Calculated properties

1. CoPtPdCu (F-43m): HSE06 (remark: doubtful: it includes the strain energy of another functional's geometry) formation energy -0.30 eV/atom
2. ScRuAl5 (P4/mmm): PET-OMat-S (machine-learned potential) formation energy -0.52 eV/atom
3. Co4Pt3Ni3 (P3m1): HSE06 (remark: doubtful: the cell isn't fully relaxed) formation energy -0.19 eV/atom
4. TiMoPdSi3 (Amm2): OFR2 (remark: doubtful: it includes the strain energy of another functional's geometry) formation energy -0.33 eV/atom
5. Zr4TiTaN6 (Amm2, orthorhombic): SOGGA11 (remark: doubtful: it includes the strain energy of another functional's geometry) formation energy -1.64 eV/atom
6. BaTiO3 (Amm2): PBEsol formation energy -3.23 eV/atom; vs experiment: BaTiO3 (P4mm): formation enthalpy = -1660 kJ/mol (298 K, Barin's thermochemical tables)
7. Fe4Co2PtNi3 (Amm2): vdW-DF2 (remark: doubtful: it includes the strain energy of another functional's geometry) formation energy 0.00 eV/atom
8. K2PdTe2 (Cmc21, orthorhombic): PBEsol formation energy -0.77 eV/atom
9. Sc3PtCu2Al3 (P-62m, hexagonal): MS-B86bl formation energy -0.70 eV/atom
10. La5CSe4 (I4, tetragonal): mBEEF formation energy -1.74 eV/atom
11. V2Nb2CN (P3m1, trigonal): MACE-MPA-0 (machine-learned potential) formation energy -0.66 eV/atom
12. SrAuAs (P-6m2, hexagonal): revTPSS formation energy -0.88 eV/atom